DFT results

Task: estimate the a fit to the RPA's screening (on r2SCAN's bands) result for cubic magnesium nitride.
Answer: screening parameter 1.27 Å⁻¹

Task: estimate the r2SCAN+rVV10 result for In<sub>2</sub>Ba<sub>3</sub>O<sub>6</sub> (I4/mmm).
Answer: ρ 6.49 g/cm^3, energy above the convex hull of competing phases -20 meV atom⁻¹ and E<sub>coh</sub> 5.12 eV/atom

Task: estimate the r2SCAN+rVV10 result for SnHgAg<sub>2</sub>Se<sub>3</sub>S (Cm).
Answer: ρ 6.25 g/cm^3, energy above the convex hull of competing phases 22 meV atom⁻¹ and E<sub>coh</sub> 2.97 eV/atom

Q: What does r2SCANh give for rock-salt HfN (Fm-3m)?
A: The magnetic moment is 0.00 Bohr magnetons per atom.

Task: estimate the r2SCAN, against HSE06's band edges result for a P<sub>S</sub> center in Ag<sub>3</sub>AsS<sub>4</sub> (silver thioarsenate) (Pmn2<sub>1</sub>).
Answer: donor ionisation energy (E<sub>C</sub> − E<sub>D</sub>) 1.07 eV, distance of the deepest charge transition level from the closer band edge 0.50 eV and depth of the impurity acceptor level above the top of the valence band 1.11 eV

Q: What does r²SCAN give for Mn<sub>2</sub>BiO<sub>6</sub> (P-31m)?
A: The maximum on-site magnetic moment is 2.38 μ_B, the saturation magnetization is 0.61 T, the abs(P(E<sub>F</sub>)) is 26 % and the min(E<sub>non</sub>-FM) − E<sub>FM</sub> is 5 meV per magnetic atom.

Task: estimate the r²SCAN result for the (103) surface of alpha-MoSi2 (I4/mmm).
Answer: specific surface energy 2.42 J m⁻²

Task: estimate the r²SCAN result for ordered Hf<sub>0.2</sub>Zr<sub>0.8</sub>C (I4/mmm).
Answer: V/N 13.0 Å^3/atom

Task: estimate the the study of a defect (r2SCAN, against HSE06's band edges) result for a Na<sub>i</sub> center in HfO<sub>2</sub> (hafnium oxide) (Pca2<sub>1</sub>).
Answer: defect formation energy E<sub>f</sub> (E<sub>F</sub> at midgap, most favorable chemical potentials) 2.33 eV and energy to form the interstitial from its elemental reservoir at a mid-gap Fermi level 2.27 eV

Q: What does r2SCAN+U give for Nd3Fe5O12 (Ia-3d) (remark: 4f moments left out)?
A: The magnetic moment is 0.25 Bohr magnetons per atom.

Q: What does r2SCAN+rVV10 give for Ga<sub>2</sub>BaB<sub>2</sub>O<sub>7</sub> (Cmcm)?
A: The V/N is 12.2 Å^3/atom.
Experiment gives it a volume of 12.36 Å³/atom (diffraction).

Q: What does r²SCAN give for Cd<sub>3</sub>O<sub>2</sub>S(100) surface (Cmc2<sub>1</sub>)?
A: The specific surface energy is 0.67 J m⁻².

Q: What does r²SCAN give for Ca2Rh2As (Fdd2)?
A: The V/N is 20.8 Å^3/atom.

Task: estimate the r²SCAN result for ordered Hg<sub>0.25</sub>Zn<sub>0.75</sub>Se(331) surface (P-43m).
Answer: specific surface energy 0.47 J m⁻²

Q: What does the study of a defect (r2SCAN+rVV10, against HSE06's band edges) give for O vacancy in RuO4 (P-43n)?
A: The defect formation energy E<sub>f</sub> (E<sub>F</sub> at midgap, most favorable chemical potentials) is 1.22 eV.

Task: estimate the r2SCAN+U result for triclinic copper tungstate.
Answer: B<sub>0</sub> 125 GPa
In experiments on it, the bulk modulus is 139 GPa (triclinic cuproscheelite, high-pressure powder x-ray diffraction).

Task: estimate the r2SCAN+rVV10 result for AlGeO3 (P-31m).
Answer: electron effective mass in the lightest direction 0.38 m_0, maximum directional electron effective mass 0.51 m_0, splitting between the lowest and next conduction bands at the conduction band minimum 2.22 eV, closest approach in energy of the next band to the lowest conduction band in the vicinity of the CBM 2.07 eV, energy of the lowest opposite-spin conduction state above the conduction band minimum 0.00 eV and smallest principal effective mass of holes 0.36 m_0

Task: estimate the r²SCAN result for Ta<sub>8</sub>AlY<sub>7</sub>Sr<sub>16</sub>O<sub>48</sub> (I4/m).
Answer: formation energy -3.44 eV/atom

Task: estimate the r2SCAN+rVV10 result for α-scandium.
Answer: ρ 3.02 g/cm^3, E<sub>coh</sub> 4.21 eV/atom and N(E<sub>F</sub>) 0.833 per eV per atom
Experiment gives it a density of 2.989 g/cm³ (hexagonal) and a cohesive energy of 88 kcal/mol, or 3.82 eV per atom (300 K, heat of atomization).

Q: What does r²SCAN give for ZnPdNd (P-62m)?
A: The V/N is 20.8 Å^3/atom.

Q: What does r2SCANh give for IrLaO<sub>4</sub> (P2<sub>1</sub>/c)?
A: The maximum on-site magnetic moment is 0.81 μ_B, the saturation magnetization is 0.00 T and the min(E<sub>non</sub>-FM) − E<sub>FM</sub> is -17 meV per magnetic atom.

Q: What does r2SCAN+rVV10 give for SeO2 (P42/mbc)?
A: The self-trapped hole level depth is 1.45 eV and the self-trapped hole (STH) binding energy is 0.374 eV.

Task: estimate the G0W0@r2SCAN result for zircon-type bismuth vanadate.
Answer: calculated electronic energy gap E<sub>g</sub> in the G0W0 approximation 4.08 eV

Task: estimate the rev-vdW-DF2 result for TbH<sub>2</sub>Br (R-3m) (remark: 4f levels left out).
Answer: calculated VBM–CBM gap 1.69 eV

Task: estimate the r2SCAN, against HSE06's band edges result for a Cd<sub>In</sub> center in ordered In<sub>0.5</sub>Al<sub>0.5</sub>N (Pna2<sub>1</sub>).
Answer: acceptor CTL w.r.t. VBM 0.84 eV and distance of the deepest charge transition level from the closer band edge 0.84 eV

Task: estimate the r2SCAN+rVV10 result for NbFeSe<sub>3</sub> (P2<sub>1</sub>/m).
Answer: maximum on-site magnetic moment 2.81 μ_B, saturation magnetization 0.00 T, abs(P(E<sub>F</sub>)) 0.00 % and min(E<sub>non</sub>-FM) − E<sub>FM</sub> -156 meV per magnetic atom

Q: What does G0W0@r2SCAN, before the exciton give for BiLaCaSrO<sub>6</sub> (Pc)?
A: The calculated QP gap E<sub>g</sub> (G₀W₀, no e–h interaction) is 4.61 eV.

Task: estimate the r²SCAN result for RuMn<sub>2</sub>Ge<sub>5</sub> (P-4n2).
Answer: average vacancy-set energy 0.53 eV

Task: estimate the r²SCAN result for the (100) surface of LaPt2Zn4 (P42/mnm).
Answer: work function 2.71 eV

Q: What does r2SCAN+rVV10 give for La4BiS3 (I4/mmm)?
A: The rigidity modulus is 38 GPa and the modulus of elasticity in tension is 98 GPa.

Q: What does HSE give for Li<sub>10</sub>SiP<sub>2</sub>S<sub>12</sub> (P1)?
A: The calculated smallest valence-to-conduction band separation at the same k-point is 3.86 eV, the ρ is 1.85 g/cm^3 and the energy above the convex hull of competing phases is 34 meV atom⁻¹.

Q: What does RPBE give for the (110) surface of Na2Au (I4/mcm) (remark: relaxed again to a volume 10% larger than its try's)?
A: The DFT-RPBE adsorption energy E<sub>ads</sub> of H is 0.02 eV, the DFT-RPBE adsorption energy E<sub>ads</sub> of Cl is -2.37 eV and the RPBE adsorption energy difference E<sub>ads</sub>(H) − E<sub>ads</sub>(Cl) is 2.39 eV.